Calculated properties

crystal, symmetry, case, theory, remark, result, measured
Sb₂As₂Se₃Te₃, Cm, "neutral Sb vacancy (V_Sb) (site 1 of 2), 30-atom host supercell, chemical potentials taken from the elemental phases", LDA, doubtful: it includes the strain energy of another functional's geometry, formation energy 2.0 eV, -
tetragonal HfO₂(1 0 0) surface, -, 9.0-Å-thick slab, HSEsol, -, computed minimum direct energy gap 4.702 eV, "bulk HfO2 (monoclinic, P21/c): smallest direct gap 5.61 eV (powder, 300 K, diffuse reflectance)"
MoSSe, Cm, -, GLLB-SC, -, computed minimum direct energy gap 1.761 eV, -
SnSi4C5, R3m, -, PET-OMat-S (machine-learned potential), -, Voigt–Reuss–Hill shear modulus 155.2 GPa; modulus of elasticity (Hill average) 361.2 GPa; elastic modulus C11 391.6 GPa; elastic modulus C12 86.06 GPa; elastic modulus C13 43.68 GPa; elastic modulus C33 481.7 GPa, -
ordered HgS₀.₅Se₀.₅(112̄0) surface, P3m1, 8.5-Å-thick slab, PW91, -, ionization energy 5.5 eV, -
ordered In₀.₂₅Ga₀.₇₅N, P6₃mc, "neutral In vacancy (V_In), 32-atom host supercell, chemical potentials taken from the elemental phases", LDA, doubtful: it includes the strain energy of another functional's geometry, formation energy 6.4 eV, -
MoAl5, R-3c, -, SCAN, -, DOS near E_F (about ±0.4 eV) 0.250 states/eV per atom, -
titanium molybdenum sulfide (TiMo₃S₈), P6̄m2, "neutral S vacancy (V_S) (site 4 of 4), 36-atom host supercell", LDA, -, DOS near E_F (about ±0.4 eV) 0.203 states/eV per atom, -
6H-SiC, P63mc, "Bi substituting for Si (site 3 of 3), 1 in 24", r2SCAN, -, computed widest band gap in the vicinity of the Fermi level 2.174 eV; computed E_gap (HOMO-LUMO) 0.000 eV, "undoped SiC (α (mainly 6H), P63mc): band gap 2.86 eV (298 K)"
ZnSnBi₂ intermetallic, R3m, "(112̄0) slab, 9.4-Å-thick slab", PBE, doubtful, work function 4.2 eV, -
Ga3Al5N8, Cm, "Zn substituting for Ga (site 1 of 3), 1 in 6", LDA, -, ΔE_sub 2.7 eV, -
lead tin selenide (PbSnSe₂), R3̄m, "(112̄0) slab, 8.7-Å-thick slab", HSE06, -, computed minimum direct energy gap 1.478 eV, -